{"formula": "GeBi3SbTe7", "sg": "P3m1", "case": "-1.2% biaxial strain in the (0001) plane", "xc": "HSE06@PBE", "calculated smallest valence-to-conduction band gap at the same k-point [eV]": 0.873}
{"formula": "BBiO4", "sg": "I-4", "xc": "revPBE", "calculated smallest valence-to-conduction band gap at the same k-point [eV]": 1.565}
{"formula": "TiSiC2", "sg": "P3m1", "xc": "DFT (PBE)", "calculated smallest valence-to-conduction band gap at the same k-point [eV]": 0.981}
{"formula": "tetragonal SiGeO₄", "sg": "I-4m2, tetragonal", "xc": "GW (G0W0 from PBE)", "calculated smallest valence-to-conduction band gap at the same k-point [eV]": 6.187}
{"formula": "HfZrO4", "sg": "Pmmn", "xc": "HSE06@PBE", "calculated smallest valence-to-conduction band gap at the same k-point [eV]": 6.231}
{"formula": "Mg6O5S", "sg": "P2/m", "xc": "DFT (PBEsol)", "calculated smallest valence-to-conduction band gap at the same k-point [eV]": 1.917}
{"formula": "cubic gallium monophosphide", "sg": "F-43m, cubic", "case": "same cell size and shape as InP", "experimental value": "unstrained GaP (phase not stated): smallest direct gap = 2.77 eV (4 K)", "xc": "HSE06 hybrid DFT", "calculated smallest valence-to-conduction band gap at the same k-point [eV]": 0.362}
{"formula": "In2SeS", "sg": "R3m", "case": "at 6 GPa", "xc": "PBE+D3(BJ)", "calculated smallest valence-to-conduction band gap at the same k-point [eV]": 0.815}
{"formula": "BiSbTe₃", "case": "2D slab, in-plane εxx = εyy = -0.75%", "xc": "HSE06@PBE", "calculated smallest valence-to-conduction band gap at the same k-point [eV]": 1.388}
{"formula": "rhombohedral magnesium metagermanate", "sg": "R32, rhombohedral", "case": "(0001) plane strained biaxially by +2.4%", "experimental value": "unstrained MgGeO3 (Pbca): optical gap = 5.68 eV (polycrystal, 295 K, diffuse reflectance)", "xc": "DFT (PBEsol)", "calculated smallest valence-to-conduction band gap at the same k-point [eV]": 2.795}
{"formula": "stannic sulfide", "case": "2D slab, in-plane εxx = εyy = +0.75%", "xc": "HSE06@PBE", "calculated smallest valence-to-conduction band gap at the same k-point [eV]": 2.709}
{"formula": "sphalerite-type cadmium(II) selenide", "experimental value": "band gap = 1.7 eV (zincblende, 300 K)", "xc": "HSE06 hybrid DFT", "calculated smallest valence-to-conduction band gap at the same k-point [eV]": 1.095}
{"formula": "GeBiSbTe4", "sg": "R3m", "experimental value": "GeBiSbTe4 (trigonal, R-3m): band gap = 0.2 eV", "xc": "rev-vdW-DF2", "remark": "doubtful: the gap is so narrow that the bands may be crossed or inverted", "calculated smallest valence-to-conduction band gap at the same k-point [eV]": 0.151}
{"formula": "trigonal CdZn₅STe₅", "sg": "P3m1, trigonal", "xc": "DFT (PBEsol)", "calculated smallest valence-to-conduction band gap at the same k-point [eV]": 0.267}
{"formula": "trigonal ScGe₂SbTe₅", "sg": "P3m1, trigonal", "case": "(0001) plane strained biaxially by +1.5%", "xc": "rev-vdW-DF2", "calculated smallest valence-to-conduction band gap at the same k-point [eV]": 0.400}
{"formula": "3R-tungsten(IV) sulfide", "sg": "R3m, rhombohedral", "case": "(0001) plane strained biaxially by -3%", "experimental value": "unstrained WS2 (3R, R3m): smallest direct gap = 2.06 eV (77 K, A exciton transition energy, exciton binding not added)", "xc": "DFT (PBE)", "calculated smallest valence-to-conduction band gap at the same k-point [eV]": 2.214}
{"formula": "zirconium(II) bromide", "case": "2D slab", "xc": "WC", "calculated smallest valence-to-conduction band gap at the same k-point [eV]": 0.606}
{"formula": "CdZn3SeTe3", "sg": "P3m1", "case": "at 4.5 GPa", "xc": "DFT (PBEsol)", "calculated smallest valence-to-conduction band gap at the same k-point [eV]": 0.287}
{"formula": "trigonal Ga₄Al₄P₇As", "sg": "P3m1, trigonal", "xc": "PBE+D3", "calculated smallest valence-to-conduction band gap at the same k-point [eV]": 1.287}
{"formula": "buetschliite (K₂CaC₂O₆)", "case": "(0001) plane strained biaxially by +3%", "xc": "mBJ", "calculated smallest valence-to-conduction band gap at the same k-point [eV]": 6.545}
{"formula": "orthorhombic GeSi₇", "sg": "Amm2, orthorhombic", "case": "pressurized to 6 GPa", "xc": "HSE06@PBE", "calculated smallest valence-to-conduction band gap at the same k-point [eV]": 1.100}
{"formula": "monoclinic LiAgP₂S₆", "sg": "C2, monoclinic", "case": "(010) plane strained biaxially by -0.5%", "xc": "GLLB-SC", "calculated smallest valence-to-conduction band gap at the same k-point [eV]": 2.786}
{"formula": "trigonal carborundum", "sg": "P3m1, trigonal", "experimental value": "SiC (cubic, F-43m): smallest direct gap = 6.0 eV (300 K)", "xc": "PBE+rVV10L", "calculated smallest valence-to-conduction band gap at the same k-point [eV]": 2.818}
{"formula": "monoclinic Ba₄P₂FCl", "sg": "C2/m, monoclinic", "xc": "HSE06@PBE", "calculated smallest valence-to-conduction band gap at the same k-point [eV]": 1.810}
{"formula": "tetragonal KLiH₂S₂", "sg": "P-4m2, tetragonal", "case": "pressurized to 16 GPa", "xc": "PBE0", "calculated smallest valence-to-conduction band gap at the same k-point [eV]": 3.731}
{"formula": "rhombohedral Mg₄SiGe", "sg": "R-3m, rhombohedral", "case": "(0001) plane strained biaxially by -0.8%", "xc": "DFT (PBE)", "remark": "doubtful: the gap is so narrow that the bands may be crossed or inverted", "calculated smallest valence-to-conduction band gap at the same k-point [eV]": 0.870}
{"formula": "double perovskite strontium aluminum tantalate", "xc": "WC", "calculated smallest valence-to-conduction band gap at the same k-point [eV]": 3.577}
{"formula": "orthorhombic CSi₂O₆", "sg": "C222, orthorhombic", "xc": "DFT (PBEsol)", "calculated smallest valence-to-conduction band gap at the same k-point [eV]": 5.960}
{"formula": "trigonal Sc₃AlIn₂N₆", "sg": "P31m, trigonal", "xc": "DFT (PBEsol)", "calculated smallest valence-to-conduction band gap at the same k-point [eV]": 1.924}
{"formula": "tetragonal strontium bromoiodide", "sg": "P4/nmm, tetragonal", "case": "pressurized to 1 GPa", "experimental value": "SrIBr (Pnma) at ambient pressure: optical gap = 5.7 eV (78 K)", "xc": "DFT (PBE)", "calculated smallest valence-to-conduction band gap at the same k-point [eV]": 3.206}
{"formula": "GaAsP2Se6", "sg": "P21", "case": "-2% biaxial strain in the (100) plane", "xc": "r2SCAN meta-GGA", "calculated smallest valence-to-conduction band gap at the same k-point [eV]": 0.503}
{"formula": "Cs6OBr4", "sg": "R-3c", "xc": "AM05", "calculated smallest valence-to-conduction band gap at the same k-point [eV]": 2.079}